Computed values

We ran GGA-PBEsol on fcc Hf and found that its V/N is 22 A^3/atom. In the lab, Hf (P63/mmc) shows a volume of 22.35 Å³/atom (diffraction).
When Zn2Mg2S3Te (space group Pmmm, No. 47) is calculated with r²SCAN, the V/N is 19 A^3/atom.